Simulation summary

- Ba2Ca2Sb2O (I4/mmm): r²SCAN+rVV10 calculated E_g (direct) 0.69 eV
- Rb2SiS3 (C2/m): HSE06 calculated E_g (direct) 4.00 eV
- KBi2CuS4 (#36): HSE06 calculated E_g (direct) 1.50 eV
- Ta9O21(PO4) (#82): HSE06 calculated E_g (direct) 4.45 eV, calculated band gap including spin-orbit coupling 4.33 eV
- wurtzite ZnS (P63mc): HSE06 calculated E_g (direct) 3.44 eV; vs measured: band gap = 3.91 eV (2H, 2 K, gap at Gamma)
- Be2TeSe (#115): HSE06 calculated E_g (direct) 2.62 eV, calculated band gap including spin-orbit coupling 2.36 eV
- TiV2O4 (#227): HSE06 calculated E_g (direct) 2.26 eV, mass density 4.64 g/cm³, energy relative to competing phases -10 meV/atom
- InAl2N3 (Cmc21): HSE06 calculated E_g (direct) 3.07 eV
- FeNbO4 (iron orthoniobate) (#12): r²SCAN+U calculated E_g (direct) 2.83 eV; vs measured: FeNbO4 (alloy, Pbcn): band gap = 2.08 eV (photoelectrochemical spectral response)
- In2GeTe (I-42d): HSE06 calculated E_g (direct) 0.39 eV, mass density 5.45 g/cm³, energy relative to competing phases 10 meV/atom
- Bi2SnSe4 (#166): HSE06 calculated E_g (direct) 0.74 eV, calculated band gap including spin-orbit coupling 0.19 eV
- Sr3GeBr2 (#12): HSE06 calculated E_g (direct) 0.96 eV
- scheelite-type ScVO4 (I41/a): r²SCANh calculated E_g (direct) 3.72 eV, mass density 4.28 g/cm³, energy relative to competing phases 26 meV/atom; vs measured: ScVO4 (I41/amd): optical gap = 3.49 eV (77 K, lowest band of the luminescence excitation spectrum), density = 3600 kg/m³, or 3.6 g/cm³
- Li2SrCl4 (#82): HSE06 calculated E_g (direct) 6.93 eV, calculated band gap including spin-orbit coupling 6.73 eV
- ZnRe2O8 (P-3m1): HSE06 calculated E_g (direct) 5.53 eV
- InGeO3 (#162): HSE06 calculated E_g (direct) 3.03 eV, calculated band gap including spin-orbit coupling 2.74 eV
- Ga3AlSb4 (#215): HSE06 calculated E_g (direct) 1.09 eV
- Ca9Cu2Zn4O14 (#12): HSE06 calculated E_g (direct) 3.96 eV, mass density 4.13 g/cm³, energy relative to competing phases 45 meV/atom
- RbBS2 (#167): HSE06 calculated E_g (direct) 3.83 eV, calculated band gap including spin-orbit coupling 3.83 eV
- Ag2PbP2O7 (P-1): HSE06 calculated E_g (direct) 4.16 eV
- ZnCN2 (I-42d): HSE06 calculated E_g (direct) 5.30 eV
- AgRhS2 (P21/m): HSE06 calculated E_g (direct) 1.95 eV, calculated band gap including spin-orbit coupling 1.65 eV
- Gd3InO6 (R-3): HSE06 calculated E_g (direct) 5.21 eV, calculated band gap including spin-orbit coupling 4.97 eV
- Li8Sb2Te (#139): HSE06 calculated E_g (direct) 2.06 eV, calculated band gap including spin-orbit coupling 1.30 eV